DFT results

When SrAg2Te2 (P-3m1, #164) is calculated with PBEsol, the atomic volume is 28 Å3/atom.
When Mg4S2SeTe (P4mm) is calculated with PET-MAD-S 1.6 (machine-learned potential), the atomic volume is 21 Å3/atom.
We ran PBEsol on Rb2In2PbSn (P4mm) and found that its atomic volume is 36 Å3/atom.
When Ag4IClBr2 (I-4) is calculated with PET-OMat-S (machine-learned potential), the atomic volume is 32 Å3/atom.
When silicon (Cmcm, #63) is calculated with CHGNet 0.3.0 (machine-learned potential), the atomic volume is 15 Å3/atom. As measured, Si (Fd-3m) has a volume of 20.02 Å³/atom (300 K, diffraction).
When AgSn4 (I4/mmm, #139) is calculated with HSE06, the atomic volume is 25 Å3/atom.
When GaSbNAs (Pmn2_1, #31) is calculated with OFR2, the atomic volume is 19 Å3/atom.
We ran PET-OMAD-S (machine-learned potential) on tetragonal tungsten(VI) oxide (P4/nmm, #129) (-3.6% (100) biaxial strain) (remark: doubtful: the cell's symmetry or starting geometry may have kept it from a lower structure) and found that its atomic volume is 13 Å3/atom. In experiments on unstrained WO3 (P4/nmm), the volume is 13.83 Å³/atom (diffraction).
When TaMoVCrC2 (P4mm) (-1% uniaxial strain along [110]) is calculated with r2SCAN, the atomic volume is 11 Å3/atom.
When BaAu2Ga2 (I4/mmm, #139) is calculated with PET-OMat-S (machine-learned potential), the atomic volume is 24 Å3/atom.
When AlB2-type yttrium diboride is calculated with LDA, the atomic volume is 12 Å3/atom. As measured, it has a volume of 12.12 Å³/atom (diffraction).
When PbCdSn2TeSe3 (Pmmm) is calculated with PET-MAD-S 1.6 (machine-learned potential), the atomic volume is 28 Å3/atom.
We ran r2SCAN+rVV10 on hcp rhodium metal (P6_3/mmc, #194) (8 GPa) and found that its atomic volume is 13 Å3/atom. When Rh (Fm-3m) at ambient pressure is measured, the volume is 13.75 Å³/atom (diffraction).
When InGa3As4 (Pmm2, #25) (-1% (010) biaxial strain) is calculated with vdW-DF3-opt2, the atomic volume is 24 Å3/atom.
When CdZn3Se3Te (P3m1, #156) (+0.75% [11-20] uniaxial strain) is calculated with HSE06, the atomic volume is 26 Å3/atom.
We ran PBEsol+D3 on C3BrN (P2_1/m, #11) and found that its atomic volume is 16 Å3/atom.
We ran HSE06 on SrScPt2Zn (I-4m2, #119) and found that its atomic volume is 21 Å3/atom.
We ran vdW-DF3-opt2 on Ga2Te2Se (I4_1md, #109) and found that its atomic volume is 34 Å3/atom.
We ran r2SCAN+D3(BJ) on YAlO3 (Pnma) and found that its atomic volume is 10 Å3/atom. As measured, YAlO3 (P63/mmc) has a volume of 12.34 Å³/atom (diffraction).
When ScNi4Au (F-43m, #216) is calculated with HSE06, the atomic volume is 13 Å3/atom.
When Sr2CaS3 (P-3m1) is calculated with r2SCAN, the atomic volume is 26 Å3/atom.
We ran PBEsol on BeZnTe2 (Pmn2_1, #31) and found that its atomic volume is 25 Å3/atom.
When CaGaAlSe2S2 (P21) (-1.6% biaxial strain in the (010) plane) is calculated with r2SCAN, the atomic volume is 24 Å3/atom.
We ran r2SCAN-L on BeZnS2 (R3m, #160) (-0.8% (0001) biaxial strain) and found that its atomic volume is 17 Å3/atom.
When InB3Sb2As2 (Amm2, #38) is calculated with r2SCAN+D3(BJ)-ATM, the atomic volume is 19 Å3/atom.
When InGa4As5 (Imm2) is calculated with PBEsol, the atomic volume is 24 Å3/atom.
When MgHgSe2 (R-3m, #166) is calculated with MACE-MPA-0 (machine-learned potential), the atomic volume is 29 Å3/atom.
We ran PBEsol on MgHg2Zn2Te5 (Imm2, #44) and found that its atomic volume is 32 Å3/atom.
We ran r2SCAN on RbLuTe2 (R-3m, #166) and found that its atomic volume is 36 Å3/atom.
We ran HSE06 on Ti3MoSi2 (Fmm2) and found that its atomic volume is 15 Å3/atom.
When hcp manganese metal is calculated with SCAN, the atomic volume is 10 Å3/atom. In experiments on Mn (I-43m), the volume is 12.20 Å³/atom (diffraction).
When La2Ti2SiO9 (C2/m) is calculated with BEEF-vdW, the atomic volume is 13 Å3/atom. As measured, La2Ti2SiO9 (C2/m) has a volume of 12.42 Å³/atom (diffraction).